Simulation summary

hexagonal lanthana [P-3m1, No. 164]; r2SCAN; average volume per atom 16.4 Å³/atom; vs experiment: La2O3 (Ia-3): volume 18.62 Å³/atom (diffraction)
Cd2Mg2S3Te [P3m1]; PBEsol; computed E$_g$^dir 0.244 eV
γ′-Fe4C [Pm-3m], no spin; SCAN; computed E$_{gap}$ 0.00 eV
M'-LuTaO4 [P2/c], +1% biaxial strain in the (001) plane; PBEsol; electron effective mass 1.89 m0
tetragonal LiBiGe$_2$O$_6$ [P4/mmm, No. 123]; SevenNet-0 (machine-learned potential); polycrystalline shear modulus in the Voigt-Reuss-Hill approximation 90.54 GPa; isotropic Young's modulus in the Voigt–Reuss–Hill (VRH) scheme 230.2 GPa; C$_{11}$ 274.5 GPa; C$_{12}$ 100.9 GPa; C$_{13}$ 124.3 GPa; C$_{33}$ 259.9 GPa
B2 MnPt [Pm-3m]; LDA; average volume per atom 13.7 Å³/atom; vs experiment: MnPt (P4/mmm): volume 14.66 Å³/atom (diffraction)
CdH$_2$O$_2$, isolated sheet; HSE06; computed E$_g$^dir 3.701 eV
Mg4ZnO5 [I4/m], +1% biaxial strain in the (001) plane; PBEsol; strain energy per atom 1.625 meV per atom; average of the two in-plane principal stresses (tension taken as positive) 2.966 GPa
CsCl-type RuSc; PBE; average volume per atom 16.6 Å³/atom; vs experiment: volume 16.43 Å³/atom (diffraction)
cubic NiAgCuAl [F-43m, No. 216]; EAM (force field); C$_{11}$ 88.91 GPa; C$_{12}$ 111.3 GPa; C$_{44}$ 45.18 GPa
NaMgNdHg [F-43m]; r2SCAN (remark: not the ground state); net magnetization 1.13 μB per atom
ReO3-type aluminium fluoride, +2% biaxial strain in the (001) plane; r2SCAN; average volume per atom 12.0 Å³/atom; vs experiment: unstrained AlF3 (R-3c): volume 10.92 Å³/atom (diffraction)
tetragonal In$_2$GaSb$_3$ [I-4m2, No. 119], +2% biaxial strain in the (001) plane; PBE; average volume per atom 35.0 Å³/atom
HfSnSe$_4$, isolated sheet; PBE; average nearest-neighbour interatomic distance 2.706 Å; out-of-plane distance between the outermost atoms 3.185 Å; unit-cell parameter a 3.779 Å; b lattice parameter 6.735 Å; avg. NN distance at the Se site (3 neighbors) 2.725 Å
rhombohedral ZrHf$_3$C$_4$ [R-3m, No. 166]; PET-MAD-S 1.6 (machine-learned potential); average volume per atom 12.7 Å³/atom
Sn2SSe [Pmm2], -0.75% uniaxial strain along [001]; SevenNet-0 (machine-learned potential); strain energy per atom 0.079 meV per atom; longitudinal stress in uniaxial tension (+) or compression (−) -0.130 GPa
orthorhombic strontium fluoride [Pnma, No. 62]; HSE06@PBE; computed E$_g$^dir 9.086 eV
rock-salt TaC [Fm-3m]; PBEsol; unit-cell parameter a 4.444 Å; crystal density 14.61 g/cm^3; average nearest-neighbour interatomic distance 2.222 Å; minimum first-shell distance around C 2.222 Å; maximum first-shell C–neighbour separation r$_{max}$ 2.222 Å; vs experiment: a = 4.455 Å (face-centred cubic), density 14.65 g/cm³ (cubic, single crystal, 298 K)
tetragonal CoNiCu$_2$ [P4mm, No. 99], -3.6% biaxial strain in the (001) plane; PBEsol; net magnetization 0.48 μB per atom
BaCaTi2O6 [P4/mmm], on the lattice of BaSrTi2O6; PBEsol; average nearest-neighbour interatomic distance 2.108 Å; avg. NN distance at the Ca site (12 neighbors) 2.730 Å
trigonal HfSi$_7$C$_8$ [P3m1, No. 156]; PBE; ΔH$_f$ -0.19 eV atom⁻¹
cubic La$_4$As$_3$ [I-43d, No. 220]; PET-OMat-S (machine-learned potential); ΔH$_f$ -1.33 eV atom⁻¹
orthorhombic RhIrO$_4$ [Cmmm, No. 65], +0.8% uniaxial strain along [001]; PBEsol; maximum first-shell Rh–neighbour separation r$_{max}$ 1.988 Å; mean ε$_{trans}$ -0.275 %
Cr4AlSnC2 [P-6m2]; revTPSS; electronic density of states near the Fermi level (within about 0.2 eV) 0.881 states/eV per atom; spin polarization near the Fermi level -14.77 %; max. atomic spin moment m$_s$ 0.778 Bohr magnetons
2H-silicon carbide, started as wurtzite; EDIP (force field); polycrystalline shear modulus in the Voigt-Reuss-Hill approximation 152.3 GPa; isotropic Young's modulus in the Voigt–Reuss–Hill (VRH) scheme 373.1 GPa; C$_{11}$ 436.9 GPa; C$_{12}$ 128.7 GPa; C$_{13}$ 112.3 GPa; C$_{33}$ 453.1 GPa; vs experiment: SiC (6H, P63mc): Young's modulus 450 GPa (approximate value); SiC (alpha, P63mc): shear modulus 192 GPa (293 K)
Ti4CN3 [Pmmm]; GFN1-xTB (tight binding); bulk modulus 242 GPa
monoclinic scandium disilicate [C2/m, No. 12], on the lattice of In2Si2O7; PBE (remark: doubtful); harmonic mean of the directional hole effective masses 2.165 m0
HgZnS2 [P3m1]; Stillinger-Weber (force field); bulk modulus 87 GPa
NbMoPt6 [P-6m2], +2% uniaxial strain along [0001]; PET-OMat-S (machine-learned potential); strain energy per atom 5.386 meV per atom; longitudinal stress in uniaxial tension (+) or compression (−) 5.381 GPa
tetragonal LaSbTe [P4/nmm, No. 129]; PET-OMat-S (machine-learned potential); average volume per atom 31.4 Å³/atom
WMoS$_4$, isolated sheet; PBEsol; unit-cell parameter a 3.144 Å; b lattice parameter 5.445 Å; average nearest-neighbour interatomic distance 2.394 Å; out-of-plane distance between the outermost atoms 3.127 Å; minimum first-shell distance around S 2.392 Å; maximum first-shell S–neighbour separation r$_{max}$ 2.399 Å
rhombohedral Y$_2$Ni$_3$SbCl [R3m, No. 160]; PBE; electronic density of states near the Fermi level (within about 0.2 eV) 0.680 states/eV per atom